Formula, Symmetry, System, Theory, Remark, Cell volume per atom [Å³/atom], observed
chalcopyrite copper gallium ditelluride, -, -, PET-OMat-S+D3(BJ) (machine-learned potential), -, 26.9, -
tetragonal PtNaPS4, "I4/mcm, tetragonal", at 1 GPa, PBEsol, -, 22.0, -
brookite titanium(IV) oxide, "Pbca, orthorhombic", -, rigid-ion Morse (force field), -, 10.8, volume = 10.72 Å³/atom (diffraction)
trigonal AlGaIn4N6, "P3m1, trigonal", -, SCAN+rVV10, -, 13.9, -
wurtzite indium mononitride, -, -1.5% biaxial strain in the (10-10) plane, r2SCAN, -, 15.4, unstrained InN (P63mc): volume = 15.39 Å³/atom (diffraction)
hexagonal CuSrAs, "P63/mmc, hexagonal", -, LDA, -, 21.0, -
orthorhombic Al2TlIn2Sb5, "Imm2, orthorhombic", -, LDA, -, 31.8, -
IrRh3, Pmmm, -, PBEsol, -, 13.6, -
monoclinic MoMn5, "C2/m, monoclinic", -, r2SCAN+rVV10, doubtful, 14.4, -
ZnGeAs2, R3m, -, r2SCAN, -, 22.8, ZnGeAs2 (I-42d): volume = 22.40 Å³/atom (diffraction)
orthorhombic Zr2Si3C5, "Imm2, orthorhombic", -, PBEsol, -, 11.4, -
orthorhombic VTaN2, "Cmc21, orthorhombic", -, r2SCAN+SOC, -, 9.7, -
CdZn2S2Se, C222, +0.5% biaxial strain in the (001) plane, PBEsol, -, 19.8, -
trigonal Hf3C2N, "P-3m1, trigonal", -, HSE12s+SOC, -, 12.2, -
MgHg2Zn3S6, P3m1, at 2 GPa, PET-MAD-S 1.6 (machine-learned potential), -, 21.5, -
tetragonal GaKTe2, "I-42d, tetragonal", -, PET-OMat-S (machine-learned potential), -, 38.1, -